{"compound": "Ag3Cu(10-10) slab", "space_group": "No. 194", "system": "slab thickness = 9.7 Å", "method": "DFT (PBEsol)", "work function [eV]": 4.51}
{"compound": "PdCuZnAl", "system": "(110) film, about 11 Å thick", "method": "DFT-LDA", "work function [eV]": 4.79}
{"compound": "Ir4Co5", "space_group": "I4/mmm", "system": "(110) surface, 11.0 Å film", "method": "HSE06 hybrid DFT", "net moment [μB/atom]": 1.42}
{"compound": "Zr3Nb2Sn3", "space_group": "P63/mcm", "system": "In substituting for Sn, 1 in 12", "method": "DFT (PBEsol)", "density of states within about 0.4 eV of the Fermi level [states/eV per atom]": 0.686}
{"compound": "Ca2Zn4Ga3Al", "space_group": "No. 21", "system": "lead at the gallium position (5-fold site), sublattice concentration 1/9", "method": "DFT (PBEsol)", "density of states within about 0.4 eV of the Fermi level [states/eV per atom]": 0.318}
{"compound": "two-layer pseudowollastonite (monocalcium silicate)", "system": "indium at the calcium position (site 2 of 2), sublattice concentration 1/6", "method": "HSE06 hybrid DFT", "calculated widest gap near the Fermi level [eV]": 2.840, "calculated gap between filled and empty levels [eV]": 1.439, "net spin moment of the cell [μB]": 1}
{"compound": "Mg2Zn3Se2Te3(11-20) slab", "space_group": "No. 160", "system": "slab thickness = 6.4 Å", "method": "MACE-MPA-0+D3(BJ) (machine-learned potential)", "surface energy [J/m2]": 0.46}
{"compound": "Sn4Ge10SiC", "space_group": "No. 1", "method": "DFT-LDA", "energy of mixing from Sn2Ge5Si and Sn2Ge5C in the Cm structure [meV/atom]": 9.860}
{"compound": "Hf3Cr2N5(001) slab", "space_group": "No. 139", "system": "slab thickness = 10.9 Å", "method": "r2SCAN+rVV10", "density of states within about 0.2 eV of the Fermi level [states/eV per atom]": 0.319, "spin polarisation near the Fermi level [%]": 18.89, "largest spin moment on one atom [μB]": 2.863}
{"compound": "MgY2Te4", "space_group": "I41/amd", "system": "Ag substituting for Mg, 1 in 4", "method": "DFT (PBEsol)", "substitution energy [eV]": 2.01}
{"compound": "YCu2O4", "space_group": "No. 88", "method": "DFT (PBEsol)", "net moment [μB/atom]": 0.12}
{"compound": "Y3Zr3TaN8", "space_group": "No. 166", "system": "neutral zirconium-site vacancy, vs. pure elements, 30 atoms/cell", "method": "PET-OMAD-S (machine-learned potential)", "defect formation energy [eV]": 6.90}
{"compound": "Cu3In2(0001) slab", "space_group": "No. 164", "system": "slab thickness = 10.8 Å", "method": "r2SCAN meta-GGA", "work function [eV]": 4.14}
{"compound": "MoP2 (molybdenum diphosphide)", "space_group": "No. 36", "method": "r2SCAN meta-GGA", "lattice constant a [Å]": 3.162, "lattice constant b [Å]": 11.20, "lattice constant c [Å]": 5.002, "density [g/cm³]": 5.923, "mean distance to the nearest neighbour [Å]": 2.267, "shortest distance between two atoms [Å]": 2.160, "observed": "a = 3.13, b = 11.12 Å (single crystal, single-crystal X-ray diffraction, on the paper's own axes)"}
{"compound": "Ag4Al(110) slab", "space_group": "No. 87", "system": "slab thickness = 4.5 Å", "method": "DFT-LDA", "work function [eV]": 4.22}
{"compound": "SrCuO6I(11-20) slab", "space_group": "No. 149", "system": "slab thickness = 5.1 Å", "method": "HSE06 hybrid DFT", "calculated smallest direct gap [eV]": 2.245, "largest spin moment on one atom [μB]": 0.000}
{"compound": "KAgF5", "system": "(100) film, thickness ≈ 13 Å, indices referred to the ordered cell", "method": "HISS", "density of states within about 0.2 eV of the Fermi level [states/eV per atom]": 0.058}
{"compound": "YAgSSe(100) slab", "space_group": "No. 4", "system": "slab thickness = 12.5 Å", "method": "optPBE-vdW", "surface energy [J/m2]": 0.61}
{"compound": "1T-platinum disulphide", "space_group": "No. 164", "method": "HSE06+D3(BJ)", "volume [Å³/atom]": 16.9, "observed": "volume = 18.26 Å³/atom (diffraction)"}
{"compound": "TaPt2", "space_group": "No. 63", "method": "r2SCAN meta-GGA", "lattice constant a [Å]": 8.434, "lattice constant b [Å]": 4.809, "lattice constant c [Å]": 4.767, "density [g/cm³]": 19.62, "mean distance to the nearest neighbour [Å]": 2.718, "shortest distance between two atoms [Å]": 2.718, "observed": "a = 8.403, b = 4.785, c = 4.744 Å (diffraction, on the paper's own axes)"}
{"compound": "CdZnS2", "space_group": "No. 8", "system": "bismuth at the cadmium position (site 1 of 2), sublattice concentration 1/8", "method": "DFT-LDA", "remark": "doubtful: it includes the strain energy of another functional's geometry", "substitution energy [eV]": 2.39}
{"compound": "Sc4Ru3Pd", "space_group": "No. 123", "system": "silver at the palladium position, sublattice concentration 1/4", "method": "DFT (PBEsol)", "density of states within about 0.4 eV of the Fermi level [states/eV per atom]": 0.539}
{"compound": "Co2TlSe2(101) slab", "space_group": "No. 139", "system": "slab thickness = 3.6 Å", "method": "HSE06 hybrid DFT", "remark": "doubtful: it includes the strain energy of another functional's geometry", "surface energy [J/m2]": 0.37}
{"compound": "CoPtNi2", "space_group": "No. 119", "method": "rev-vdW-DF2", "remark": "doubtful: it includes the strain energy of another functional's geometry", "energy of formation [eV/atom]": -0.06}